1. orthorhombic InAl2NP2 (Imm2), (100) slab, film thickness 3.8 Å: r2SCAN+D4 theoretical Eg 2.76 eV
2. Ca4H3F5 (P-43m): PBEsol+D3 theoretical Eg 4.75 eV
3. orthorhombic VPd5 (Cmmm), (010) slab, film thickness 17.1 Å: DFT-PBEsol theoretical Eg 0.00 eV
4. cubic IrPtSi (F-43m), (110) slab, film thickness 9.9 Å: DFT-HSE06 theoretical Eg 0.00 eV
5. rhombohedral CoPdNi2 (R3m), (11-20) slab, film thickness 7.7 Å: DFT-HSE06 theoretical Eg 0.00 eV
6. orthorhombic ScNiGe (Pnma), (010) slab, film thickness 4.0 Å: DFT-r2SCAN (remark: doubtful: the gap is so narrow that the bands may be crossed or inverted) theoretical Eg 0.06 eV
7. monoclinic SnGe5SSe5 (Pm): DFT-r2SCAN theoretical Eg 0.26 eV
8. Au5Zn4Ge (P4/mmm), (110) surface, 4.5 Å film: DFT-PBEsol theoretical Eg 0.00 eV
9. trigonal GaAl2N2P (P3m1): DFT-PBEsol theoretical Eg 0.00 eV
10. orthorhombic silver metagermanate (Cmc2_1), (100) slab, film thickness 14.5 Å: DFT-r2SCAN theoretical Eg 0.62 eV; vs experiment: bulk Ag2GeO3 (phase not stated): band gap 1.8 eV
11. tetragonal Rb2MgCl2Br2 (I4/mmm): SCAN theoretical Eg 5.00 eV
12. monoclinic Sr2In2Al (C2/m): HSE12 theoretical Eg 0.00 eV
13. hexagonal Mg4Zn3 (P6_3/m): DFT-r2SCAN theoretical Eg 0.00 eV
14. monoclinic Ni2Cu (C2/c), (001) slab, film thickness 6.1 Å: DFT-HSE06 theoretical Eg 0.00 eV
15. K3LaBr6 (R-3): SOGGA theoretical Eg 4.23 eV
16. orthorhombic VWIr2 (Imma): DFT-r2SCAN theoretical Eg 0.00 eV
17. tetragonal Ta2NbW5 (I4/mmm), (100) slab, film thickness 6.8 Å: HSE12s theoretical Eg 0.00 eV
18. YCo2BGe, thin (100)-oriented layer, thickness t ≈ 7 Å (ordered-cell indices), Pt substitution at the outermost Co sites: BLYP theoretical Eg 0.00 eV
19. tetragonal CaFeSn3 (I4mm), (100) slab, film thickness 4.7 Å: DFT-PBEsol theoretical Eg 0.00 eV
20. CsRbAg6Te3S (Cm): HISS+SOC theoretical Eg 2.64 eV
21. orthorhombic Ca2CdBi2 (Cmc2_1), (010) slab, film thickness 17.5 Å: HISS theoretical Eg 0.81 eV
22. double perovskite Ba2CdTeO6: r2SCAN+D3(BJ)-ATM theoretical Eg 1.93 eV; vs experiment: Ba2CdTeO6 (I4/m): band gap 3.3 eV (powder, diffuse reflectance)
23. monoclinic CdSiPAs (Cc): LAK theoretical Eg 1.76 eV
24. orthorhombic MoPtPd (Imm2), (010) slab, film thickness 9.8 Å: DFT-r2SCAN theoretical Eg 0.00 eV